First-principles data

formula & symmetry & case & theory & remark & volume [Å³/atom] & measured \\
\hline
Al4W2Sc & I4/mmm, No. 139 & - & SevenNet-0 (machine-learned potential) & - & 17.0 & - \\
Zn2AgAu2Ca & P-3m1, No. 164 & -1% biaxial strain in the (0001) plane & MACE-MPA-0 (machine-learned potential) & - & 19.7 & - \\
Al6CuRu & Fm-3m, No. 225 & - & LDA & - & 13.9 & - \\
NbS2 & R-3m, No. 166 & at 0.5 GPa & LDA & - & 18.4 & - \\
ordered SrSe0.25S0.75 & Cmmm, No. 65 & - & HISS+SOC & - & 28.1 & - \\
ordered Zn0.5Cd0.5Se0.5Te0.25S0.25 & P1, No. 1 & - & PBEsol & - & 25.5 & - \\
YScN2 & Pmmm, No. 47 & - & PET-OMAD-S (machine-learned potential) & - & 12.7 & - \\
HfBa2S4 & I4/mmm, No. 139 & - & AM05 & - & 27.1 & - \\
Mg4Bi2AsPO12 & Amm2 & - & PBEsol & - & 12.7 & - \\
Sr4As2BrI & R-3m & - & SevenNet-0 (machine-learned potential) & - & 35.0 & - \\
Ag2AsS3 & Imm2 & - & PET-OMat-S (machine-learned potential) & - & 23.2 & - \\
Ba2LaTaO6 & R-3 & +2.4% biaxial strain in the (10-10) plane & MACE-MPA-0 (machine-learned potential) & - & 16.9 & - \\
InZnTi4N2 & P-6m2, No. 187 & -3% uniaxial strain along [1-100] & PET-MAD-S 1.6 (machine-learned potential) & - & 13.4 & - \\
CdVBr4 & C2/m, No. 12 & - & rVV10 & - & 27.6 & - \\
ordered KMg0.5Cd0.5As & P-4m2, No. 115 & - & r2SCAN & - & 27.1 & - \\
AuCuPd2V6 & Amm2, No. 38 & -3% uniaxial strain along [001] & rev-vdW-DF2 & - & 13.9 & - \\
ordered WSe0.5STe0.5 & Cm, No. 8 & +0.5% uniaxial strain along [001] & rVV10 & - & 21.4 & - \\
AgSiP & R3m & - & HSE06 & - & 20.7 & - \\
Ca4SiGeO8 & F222 & - & BLYP+D3(BJ) & - & 13.6 & - \\
Ni2CoBa6Ge3 & Cm, No. 8 & - & r2SCAN & doubtful & 36.4 & - \\
Al2InNAs2 & P3m1, No. 156 & +1.5% biaxial strain in the (0001) plane & PBEsol+D3(BJ) & - & 20.0 & - \\
half-Heusler CdLiSb & - & - & MS0 & - & 24.2 & - \\
ordered ZrS0.25Se1.75 & P3m1, No. 156 & - & r2SCAN+D3(BJ) & - & 25.2 & - \\
AlScGe & I4/mmm, No. 139 & - & SG4 & - & 17.6 & - \\
KAsF6 & R-3, No. 148 & - & optB88-vdW & - & 13.6 & volume = 14.17 Å³/atom (291 K, diffraction) \\
InCaP & P3m1, No. 156 & - & PET-OMat-S (machine-learned potential) & - & 26.4 & - \\
Ir3Mn3Mo3SiGe2 & Imm2, No. 44 & - & MACE-MPA-0 (machine-learned potential) & - & 14.0 & - \\
ordered InAl0.5Ga0.5Te3 & P1, No. 1 & - & PBEsol & - & 32.9 & - \\
ordered Ba0.5Ca0.5F & R-3m, No. 166 & - & LDA & - & 24.6 & - \\
NdCsS2 & P63/mmc, No. 194 & - & SOGGA & - & 29.2 & - \\
TaGe & P3m1, No. 156 & - & HSE06 & - & 17.6 & - \\
InAl2CNO & R-3m & - & MACE-MPA-0 (machine-learned potential) & - & 12.0 & - \\